{"compound": "GaAlO3", "space_group": "#148", "system": "(0001)-oriented surface, t_film = 13.4 Å", "method": "DFT-PBE", "mean distance to the nearest neighbour [Å]": 1.881, "distance between the film's outermost nuclei [Å]": 11.46, "shortest distance between two atoms [Å]": 1.794}
{"compound": "Si5C3", "space_group": "#156", "method": "DFT-PBE", "volume [Å³ per atom]": 12.4}
{"compound": "α′-Ag3In", "space_group": "Pm-3m", "system": "(111) surface, 9.6 Å film", "method": "PET-OMat-S (machine-learned potential)", "surface energy [J/m²]": 0.58}
{"compound": "MnP-type PdGe", "space_group": "#62", "method": "DFT-PBEsol", "lattice constant a [Å]": 5.716, "lattice constant b [Å]": 3.570, "lattice constant c [Å]": 6.203, "density [g/cm³]": 9.396, "mean distance to the nearest neighbour [Å]": 2.483, "shortest distance between two atoms [Å]": 2.483, "lab value": "a = 5.782, b = 3.481, c = 6.259 Å (diffraction, on the paper's own axes)"}
{"compound": "In6PAs5", "space_group": "#156", "system": "neutral In-site vacancy (VIn) (site 1 of 6), calculated in a cell of 36 atoms", "method": "optB88-vdW", "calculated gap between filled and empty levels [eV]": 0.000}
{"compound": "cubic perovskite CsCdF3", "system": "substitutional Cu impurity at the Cd site (CuCd), sublattice concentration 1/8", "method": "DFT-PBEsol", "lattice constant a [Å]": 4.426, "mean distance from the doped site to its 6 nearest neighbours [Å]": 2.096, "change in volume per atom [%]": -2.435}
{"compound": "Li2TiO3", "space_group": "#15", "method": "revPBE", "remark": "doubtful: it includes the strain energy of another functional's geometry", "energy of formation [eV per atom]": -2.55, "lab value": "Li2TiO3 (A): formation enthalpy = -1670.7 kJ/mol (298 K)"}
{"compound": "Cu2SnBi", "space_group": "#187", "system": "neutral antisite Bi on the Cu sublattice (BiCu), relative to the pure elements, supercell of 32 atoms", "method": "DFT-PBEsol", "defect formation energy [eV]": 1.46}